According to r2SCAN meta-GGA, TiSn2O4 (P42/mbc) has an ε_inf of 6.49, an ε_ion of 94.5, an optical refractive index of 2.55, a n_max − n_min of 0.052, a sub-gap reflectivity R of 0.190 and an αel of 16.6 Å³ per formula unit.

At the r2SCAN meta-GGA level, GdY₁₅O₂₄ (C2, no. 5) shows a root-mean-square displacement of oxygen atoms along a at 298 K of 0.075 Å, a √⟨u_b²⟩ of O at 298 K of 0.075 Å and a u_rms of O along c at 298 K of 0.075 Å.

According to r2SCAN + spin-orbit coupling, mobile holes (h⁺) in Sr₄MgRe₂O₁₂ (R3̄m, no. 166) has a 900 K Seebeck coefficient when doped to 1e+18 carriers per cubic centimeter of 851 uV/K, a 900 K Seebeck coefficient when doped to 1e+19 carriers per cubic centimeter of 653 uV/K, a 900 K Seebeck coefficient when doped to 1e+20 carriers per cubic centimeter of 454 uV/K and a 900 K Seebeck coefficient when doped to 1e+21 carriers per cubic centimeter of 255 uV/K.

According to r2SCAN + spin-orbit coupling, electrons in SrZrGeO5 (C2/c) has a 900 K Seebeck coefficient when doped to 1e+18 carriers per cubic centimeter of -564 uV/K, a 900 K Seebeck coefficient when doped to 1e+19 carriers per cubic centimeter of -367 uV/K, a 900 K Seebeck coefficient when doped to 1e+20 carriers per cubic centimeter of -182 uV/K and a 900 K Seebeck coefficient when doped to 1e+21 carriers per cubic centimeter of -58 uV/K.

At the r2SCAN and r2SCAN+rVV10 level, CsCu2Sc3Te6 (C2/m) shows an ε_inf of 10.6, an ε_ion of 8.47, an optical refractive index of 3.26, a n_max − n_min of 0.329, a sub-gap reflectivity R of 0.281 and an αel of 63.3 Å³ per formula unit.

At the r2SCAN meta-GGA level, LaIrO₃ (Pnma, no. 62) shows a formation energy from the elements of -2.2 eV per atom.

At the r2SCAN meta-GGA level, BaLaCuS₃ (Pnma, no. 62) shows a strongest IR peak position of 183 cm^-1, an IR intensity of the most intense mode of 658 km/mol, an IR intensity summed over all modes of 2299 km/mol and a highest polar LO phonon frequency of 294 cm^-1.

According to r2SCAN meta-GGA, BaMgSi (Pnma, no. 62) has a root-mean-square displacement of barium atoms along a at 298 K of 0.107 Å, a √⟨u_b²⟩ of Ba at 298 K of 0.108 Å, a u_rms of Ba along c at 298 K of 0.128 Å, a root-mean-square displacement of magnesium atoms along a at 298 K of 0.113 Å, a √⟨u_b²⟩ of Mg at 298 K of 0.113 Å and a u_rms of Mg along c at 298 K of 0.129 Å.

In experiments on CaZn2Sb2 (P-3m1), the Debye temperature is 234 K (trigonal CaAl2Si2 type, calorimetric, specific heat). According to r2SCAN+rVV10, CaZn₂Sb₂ (P3̄m1, no. 164) has a mean vibrational frequency of 124 cm^-1, a Debye temperature from the mean phonon frequency of 238 K, a width of the widest forbidden frequency range between phonon bands of 0 cm^-1, a zero-point vibrational energy (ZPVE) of 23.0 meV per atom and an isochoric specific heat capacity (298 K) of 0.291 J/(g K).

At the HSE06 hybrid DFT level, BiBO3 (P21/c) shows an ε_inf of 4.01, an optical refractive index of 2.00, a n_max − n_min of 0.093, a sub-gap reflectivity R of 0.112 and an αel of 7.85 Å³ per formula unit.

At the r2SCAN meta-GGA level, LiVO₂(TeO₃) (P2₁2₁2₁, no. 19) shows a strongest IR peak position of 718 cm^-1, an IR intensity of the most intense mode of 1172 km/mol, an IR intensity summed over all modes of 7681 km/mol and a highest polar LO phonon frequency of 962 cm^-1.

At the HSE06 hybrid DFT level, mobile holes (h⁺) in α-samarium metaborate shows a 600 K Seebeck coefficient when doped to 1e+18 carriers per cubic centimeter of 736 uV/K, a 600 K Seebeck coefficient when doped to 1e+19 carriers per cubic centimeter of 538 uV/K, a 600 K Seebeck coefficient when doped to 1e+20 carriers per cubic centimeter of 342 uV/K and a 600 K Seebeck coefficient when doped to 1e+21 carriers per cubic centimeter of 159 uV/K.

According to r2SCAN meta-GGA, Ag₃Zn₂F₈ (C2/m, no. 12) (remark: has imaginary modes; may be too low, without LO-TO splitting) has a phonon cut-off frequency ν_max of 441 cm^-1.

According to r2SCAN+U, gasparite-(Ce) (cerium arsenate) has a Ce phonon band center of 125 cm^-1, an As phonon band center of 333 cm^-1 and an O phonon band center of 442 cm^-1.

At the r2SCAN meta-GGA level, scheelite-type yttrium orthovanadate (I4₁/a, no. 88) (temperature: 300 K) shows a median mean free path of heat-carrying phonons of 25 nm, a v_median of heat-carrying phonons of 3.4 km/s and a median phonon scattering time for heat-carrying modes of 6.1 ps.

At the r2SCAN + spin-orbit coupling level, holes in Ge3SeS2 (P21/m) (remark: The undoped crystal's own electrons and holes change the coefficient by 10 μV/K or more up to 10¹⁸ per cm³ at 600 K and up to 10¹⁹ at 900 K, and the second set's often at heavier doping and lower temperature too. Those values, of which some even have their sign reversed, hang on the gap, and on giving electrons and holes the same relaxation time. r2SCAN usually makes a gap too narrow. HSE06 gives these bands a gap of 0.88 eV) shows a 300 K Seebeck coefficient when doped to 1e+18 carriers per cubic centimeter of 486 uV/K, a 300 K Seebeck coefficient when doped to 1e+19 carriers per cubic centimeter of 290 uV/K, a 300 K Seebeck coefficient when doped to 1e+20 carriers per cubic centimeter of 114 uV/K and a 300 K Seebeck coefficient when doped to 1e+21 carriers per cubic centimeter of 34 uV/K.

According to r2SCAN+U, SrLaMo₂O₈ (I4̄, no. 82) (temperature: 600 K) has a κL ∥ a (within one 100 nm grain) of 1.7 W/m·K, a phonon thermal conductivity in the b direction inside one 100 nm grain of 1.7 W/m·K and a lattice thermal conductivity along the c axis within a single 100 nm grain of 1.5 W/m·K.

According to HSE06 + spin-orbit coupling, mobile holes (h⁺) in Sr₂CaAl₂As₄ (C2/m, no. 12) has a 300 K Seebeck coefficient when doped to 1e+18 carriers per cubic centimeter of 500 uV/K, a 300 K Seebeck coefficient when doped to 1e+19 carriers per cubic centimeter of 305 uV/K, a 300 K Seebeck coefficient when doped to 1e+20 carriers per cubic centimeter of 136 uV/K and a 300 K Seebeck coefficient when doped to 1e+21 carriers per cubic centimeter of 35 uV/K.

At the HSE06 + spin-orbit coupling level, conduction electrons in palladium thiophosphate (Pd₃P₂S₈) (P3̄m1, no. 164) shows a 300 K Seebeck coefficient when doped to 1e+18 carriers per cubic centimeter of -615 uV/K, a 300 K Seebeck coefficient when doped to 1e+19 carriers per cubic centimeter of -418 uV/K, a 300 K Seebeck coefficient when doped to 1e+20 carriers per cubic centimeter of -228 uV/K and a 300 K Seebeck coefficient when doped to 1e+21 carriers per cubic centimeter of -61 uV/K.

At the r2SCAN meta-GGA level, Sr₂Zn₂Sb₂O (P6₃/mmc, no. 194) shows a strongest IR peak position of 497 cm^-1, an IR intensity of the most intense mode of 1524 km/mol, an IR intensity summed over all modes of 3376 km/mol and a highest polar LO phonon frequency of 560 cm^-1.

At the HSE06 hybrid DFT level, CaAu₂SnSe₄ (I222, no. 23) shows an ε_inf of 6.75, an optical refractive index of 2.60, a n_max − n_min of 0.399, a sub-gap reflectivity R of 0.197 and an αel of 34.0 Å³ per formula unit.

According to r2SCAN+U and HSE06, SrCoTeO₅ (C2/c, no. 15) has a highest polar LO phonon frequency of 780 cm^-1.

At the r2SCAN meta-GGA level, HfAuAl (F4̄3m, no. 216) shows a root-mean-square displacement of Hf along one axis at 298 K of 0.065 Å, a root-mean-square displacement of Au along one axis at 298 K of 0.067 Å and a root-mean-square displacement of Al along one axis at 298 K of 0.076 Å.

At the r2SCAN meta-GGA level, BaSr₃Ti₄O₁₂ (I4mm, no. 107) shows a VBM shift per unit temperature at room temperature excluding lattice expansion of 0.06 meV/K, a shift of the valence band top due to zero-point vibrations in a fixed cell of 224 meV and a fixed-lattice ΔE_VBM(300 K) of 219 meV.